DFT results

barium ruthenate (#166) / r2SCAN / largest atomic magnetic moment 0.86 μ_B / saturation magnetization 0.00 T / energy by which FM order is favored over the best competing order -5 meV per magnetic atom; vs observed: BaRuO3 (3C cubic perovskite, Pm-3m): saturation moment per atom = 0.16 μB
CoIr4 (#87) / r2SCAN (remark: the magnetic order is undecided) / largest atomic magnetic moment 1.97 μ_B / saturation magnetization 0.00 T / abs((N_↑ − N_↓)/(N_↑ + N_↓)) at E_F 0.00 % / energy by which FM order is favored over the best competing order -3 meV per magnetic atom